Computed values

According to r2SCAN+D3(BJ), triclinic C18H16N2O4 [P-1] (P = 4.5 GPa) has a volume of 7.7 Å^3/atom. In experiments on C18H16N2O4 (P-1) at ambient pressure, the volume is 9.92 Å³/atom (293 K, diffraction).
At the hybrid DFT (HSE06) level, SrLi2Y3S6 [C2/m] shows a volume of 21.8 Å^3/atom.
According to PET-OMat-S (machine-learned potential), hexagonal V2CSb [P6_3/mmc] has a volume of 13.6 Å^3/atom.
At the r2SCAN-L level, hexagonal MoIr3 [P6_3/mmc] (uniaxially strained by -1.5% along [1-100]) shows a volume of 14.6 Å^3/atom. Experiment gives unstrained MoIr3 (P63/mmc) a volume of 14.29 Å³/atom (diffraction).
According to HSE06+D3, monoclinic HI3 [P2_1/m] (P = 3 GPa) has a volume of 30.7 Å^3/atom.
At the DFT (r2SCAN) level, delafossite ScCuO2 [R-3m] shows a volume of 12.8 Å^3/atom. Experimentally, it has a volume of 12.75 Å³/atom (diffraction).
At the DFT (r2SCAN) level, double perovskite Ba2CdReO6 shows a volume of 14.6 Å^3/atom.
According to DFT (PBEsol), trigonal Hf6PtSn [P-3] has a volume of 19.9 Å^3/atom.
According to PET-OMat-S (machine-learned potential), monoclinic In4AlN3As2 [Cm] has a volume of 19.1 Å^3/atom.
According to DFT (r2SCAN), SrCuMnGe2 [F222] (I-4m2 order) has a volume of 19.4 Å^3/atom.
At the rev-vdW-DF2 level, monoclinic HfPt2Se6 [C2/m] shows a volume of 22.6 Å^3/atom.
At the PET-OMat-S (machine-learned potential) level, monoclinic TiTa2Nb4 [C2/m] shows a volume of 18.1 Å^3/atom.
At the HISS+SOC level, triclinic AlSbSSe3 [P1] shows a volume of 29.3 Å^3/atom.
At the PET-OMAD-S (machine-learned potential) level, monoclinic ordered HfSi0.5Ge1.5 [C2] shows a volume of 16.9 Å^3/atom.
At the DFT (PBEsol) level, trigonal ordered In0.5Ga0.25Al0.25Sb [P3m1] shows a volume of 31.8 Å^3/atom.
At the DFT (PBEsol) level, tetragonal Na2Zn2BiAs [P-4m2] shows a volume of 23.2 Å^3/atom.